Computed values

Q: What does DFT (r2SCAN) give for an AgGeInO4(1 0 0) slab (I-4, no. 82) (5.4 Å film)?
A: The nearest-neighbor distance averaged over all atoms is 1.844 angstrom, the extent of the slab's atomic coordinates along the surface normal is 4.621 angstrom and the closest atom–atom distance is 1.702 angstrom.

Q: What does DFT-PBEsol give for a neutral yttrium vacancy defect (14-fold site) in FeIn2Y6 (P-62m, no. 189) (27-atom cell)?
A: The largest displacement of a host atom is 1.151 angstrom.

Q: What does hybrid DFT (HSE06) give for a neutral Se-on-Te antisite in a sheet of CuBiSeTe (32-atom cell)?
A: The electron affinity (EA) is 4.61 eV.

Q: What does r²SCAN+D3(BJ) give for HfZrTaSe6 (P3m1)?
A: The average DOS within approximately ±0.4 eV of the Fermi level is 0.267 states/eV per atom.

Q: What does DFT (r2SCAN) give for a La2OS2(0 1 0) slab (Cmc21, no. 36) (22.9 Å film)?
A: The calculated E_gap is 2.25 eV.

Task: estimate the hybrid DFT (HSE06) result for an Al2Ba2Zn(0 1 0) slab (Immm, no. 71) (6.8 Å film).
Answer: calculated E_gap 0.00 eV

Task: estimate the BEEF-vdW result for the (001) surface of MnSb2 (Pa-3) (12.9 Å film).
Answer: average DOS within approximately ±0.2 eV of the Fermi level 0.671 states/eV per atom, DOS spin polarization near EF -18.78 % and max. atomic spin moment ms 2.789 μ_B

Q: What does DFT (LDA) give for bismuth at the sulfur position (site 2 of 10) in AgInS5Zn3 (P1, no. 1) (1 in 20)?
A: The total spin moment per cell is 0.981 μ_B and the max. atomic spin moment ms is 0.448 μ_B.

Task: estimate the DFT-PBEsol result for a sheet of BiHO6Se2.
Answer: calculated widest band gap in the vicinity of the Fermi level 3.753 eV and calculated E_LUMO − E_HOMO 3.753 eV

Task: estimate the DFT (LDA) result for indium at the tin position in HfSnTe4 (P3m1, no. 156) (1 in 4).
Answer: substitution energy E_sub -0.12 eV

Task: estimate the DFT (r2SCAN) result for a Mo3Ta3W2(1 0 0) slab (Immm, no. 71) (6.4 Å film) (remark: doubtful: the cells may differ in a second way, such as a distortion that only some of them made, so their differences needn't come from the stated change).
Answer: average DOS within approximately ±0.2 eV of the Fermi level 1.075 states/eV per atom

Task: estimate the WC result for an INaO6Pd(11-20) slab (P312, no. 149) (10.3 Å film).
Answer: electron affinity (EA) 6.18 eV

Task: estimate the SevenNet-0 (machine-learned potential) result for Au4In8Ti3Zr (I4/mmm, no. 139).
Answer: V/N 20.3 A^3/atom

Task: estimate the PBEsol+DMFT result for a GaRhTiV(1 1 0) slab (F-43m, no. 216) (4.3 Å film).
Answer: calculated E_gap 0.00 eV

Q: What does PET-OMAD-S (machine-learned potential) give for a neutral magnesium vacancy defect in ordered Mg0.2Zn0.8 (C2/m, no. 12) (30-atom cell, Zn-rich)?
A: The E_form is 0.49 eV.

Q: What does DFT (r2SCAN) give for Pb4HgSe5 (C2/m)?
A: The mean interatomic distance between lead and its 6 nearest neighbouring atoms is 3.076 angstrom.

Q: What does hybrid DFT (HSE06) give for a MoO3Y(0 0 1) slab (Pnma, no. 62) (10.4 Å film) (remark: not the ground state)?
A: The IP is 3.37 eV.

Q: What does DFT (r2SCAN) give for a neutral Cl interstitial in Na2ScAgCl6 (R3) (30-atom cell)?
A: The largest displacement of a host atom is 1.638 angstrom.

Q: What does DFT (r2SCAN) give for Ge2Ti (P21/m, no. 11) (remark: doubtful: the average over energy may be far from the value at the Fermi level itself, and can even change the other way)?
A: The average DOS within approximately ±0.4 eV of the Fermi level is 0.364 states/eV per atom.

Experimentally, Lu5Ir2 (C2/c) has a volume of 23.72 Å³/atom (diffraction).
Task: estimate the DFT-PBEsol result for Lu5Ir2 (C2/c).
Answer: V/N 23.5 A^3/atom

Task: estimate the DFT (r2SCAN) result for HgSe6Sn5 (C2/m, no. 12).
Answer: formation energy per atom -0.36 eV/atom

Task: estimate the PET-MAD-S 1.6 (machine-learned potential) result for CuYZn (P-62m, no. 189).
Answer: K0 75 GPa

Q: What does DFT-PBEsol give for Mg3ZnIn2 (P4/mmm)?
A: The K0 is 48 GPa.

Task: estimate the hybrid DFT (HSE06) result for a BCaIr(1 0 0) slab (C2/m, no. 12) (3.5 Å film) (remark: doubtful: it includes the strain energy of another functional's geometry).
Answer: surface energy σ 1.70 J m⁻²